Formula; Symmetry; System; Functional; Remark; Result; experiment
Sn3AsO4F3; R3; -; SevenNet-0 (machine-learned potential); -; volume per atom 19.8 A^3/atom; -
Pb2ZrSnO6; Pm; +0.75% (001) biaxial strain; r2SCAN meta-GGA; -; volume per atom 14.4 A^3/atom; -
HgZn5S5Se; P3m1; -0.8% uniaxial strain along [0001]; PET-MAD-S 1.6 (machine-learned potential); -; volume per atom 21.0 A^3/atom; -
Cd3SbI3; Pm; -; SCAN; doubtful: it includes the strain energy of another functional's geometry; E_form -0.56 eV/atom; -
MgAgGaSe3; Cm; -; mBEEF; -; computed lowest direct bandgap 0.884 eV; -
La8W2Te4SeS; C2/m; -; BEEF-vdW; -; volume per atom 32.3 A^3/atom; -
Sc3Ir2Ag3; P-62m; -; SevenNet-l3i5 (machine-learned potential); -; lowest ω_opt(Γ) (< 0 if imaginary) 57.71 cm^-1; -
La2Sc3LuO9; P3m1; at the lattice parameters of La2Y3LuO9; HSE06 hybrid DFT; -; computed band gap 4.84 eV; -
Cs2MgSi; Cmcm; -; DFT-LDA; doubtful: the gap is so narrow that the bands may be inverted; harmonic average of the effective mass of holes over crystal directions 0.461 m₀; -
MnRh2WO8; Cmmm; -; r2SCAN meta-GGA; -; volume per atom 10.5 A^3/atom; -
SrY2Cl8; P4/mmm; -; vdW-DF-C09; -; bulk modulus B_0 43 GPa; -
Ag2Cu5; R-3m; -; r2SCAN+D4; -; volume per atom 13.1 A^3/atom; -
Mn2Fe3Tl4; P-3m1; under 12 GPa pressure; PBEsol+DMFT; -; "largest long-lived d-shell local moment in the paramagnetic state 3.260 Bohr magnetons; maximum instantaneous local moment of a d shell 3.449 Bohr magnetons"; -
BiGaSeO6; P312; at the lattice parameters of BiGaTeO6; DFT (PBEsol); -; "elastic stiffness coefficient c33 155.0 GPa; elastic stiffness coefficient c44 57.69 GPa; ν_H 0.277; longitudinal wave velocity of the polycrystalline aggregate 5.345 km s⁻¹; polycrystalline transverse sound velocity 2.968 km s⁻¹; Debye characteristic temperature from elastic data 419.9 K"; -
L10 VIr; P4/mmm; -; r2SCAN meta-GGA; -; Debye characteristic temperature from elastic data 408.2 K; -
Sr6SnSiO2; P4/mmm; -; DFT (PBEsol); -; volume per atom 25.7 A^3/atom; -
Ba2Hf13O22; Cmce; -; r2SCAN meta-GGA; -; volume per atom 13.1 A^3/atom; -
CrIrZn4; C2/m; -; PET-OMat-S (machine-learned potential); not the ground state; volume per atom 14.1 A^3/atom; -
AgPd2Sn4; R-3m; at the lattice parameters of AgCu2Sn4; DFT-LDA; -; computed band gap 0.00 eV; -
Ti2Pd3NiGe3; Amm2; -1.5% biaxial strain in the (001) plane; SevenNet-l3i5 (machine-learned potential); -; volume per atom 15.3 A^3/atom; -
HfZr3O8; P422; -; r2SCAN meta-GGA; -; "onset energy of strong light absorption (abs. coeff. 10/μm) 5.028 eV; power reflection coefficient at 589 nm 15.47 %; n at 589 nm 2.297; optical constant k at λ = 589 nm 0.000; n at 193 nm 2.847; optical constant k at λ = 193 nm 0.935"; -
U2NiZnSn2; P-6m2; +1% (0001) biaxial strain; WC; -; "electronic density of states near the Fermi level (within about 0.2 eV) 1.334 states/eV per atom; near-E_F spin polarization 28.92 %; highest spin magnetic moment among all atomic sites 2.015 Bohr magnetons"; -
As7PS12; Pm; on the lattice of Sb7PS12; HSE06+D3; -; computed band gap 1.47 eV; -
elemental bromine; Cmce; under 4 GPa pressure; HSE06+D3; -; "a-axis length 6.285 Å; lattice parameter b 4.053 Å; cell length c 8.428 Å; density ρ 4.945 g/cc; mean NN distance 2.309 Å; smallest first-neighbour distance of bromine 2.309 Å"; "Br (Cmce): a = 6.567, b = 4.468, c = 8.694 Å (5 K, diffraction, on the paper's own axes); Br2 (orthorhombic, Cmce) at ambient pressure: density 4.05 g/cm³ (123 K)"
LaSnSbO6; P-31c; -; r2SCAN meta-GGA; -; electron effective mass 0.45 m₀; -
V5W2; R-3m; -; PET-MAD-S 1.6 (machine-learned potential); -; "VRH shear modulus G 48.70 GPa; Young's modulus (Voigt–Reuss–Hill average) 133.2 GPa; elastic stiffness coefficient c11 233.4 GPa; elastic stiffness coefficient c12 129.3 GPa; elastic stiffness coefficient c13 141.5 GPa; elastic stiffness coefficient c33 211.9 GPa"; -
Co6PtNi; C2/m; -; EAM (force field); -; "VRH shear modulus G 59.00 GPa; Young's modulus (Voigt–Reuss–Hill average) 159.8 GPa; ν_H 0.354; longitudinal wave velocity of the polycrystalline aggregate 4.867 km s⁻¹; polycrystalline transverse sound velocity 2.314 km s⁻¹; Debye characteristic temperature from elastic data 343.9 K"; -
NbCo3NiAg; R3m; under 4 GPa pressure; r2SCAN meta-GGA; -; magnetic moment 0.68 μB/atom; -
BaAg2O2; I41/amd; -; r2SCAN meta-GGA; -; electron effective mass 0.89 m₀; -
Tl2SrZn2S4; C2/m; -; LDA (VWN); -; computed lowest direct bandgap 1.682 eV; -
sodium hydroselenide; P4/nmm; -; r2SCAN+D3(BJ); -; "onset energy of strong light absorption (abs. coeff. 10/μm) 4.905 eV; power reflection coefficient at 589 nm 10.24 %; n at 589 nm 1.941; optical constant k at λ = 589 nm 0.000; n at 193 nm 3.064; optical constant k at λ = 193 nm 1.134"; -
Ag7Cu; Fmmm; -; DFT (PBEsol); -; volume per atom 16.1 A^3/atom; -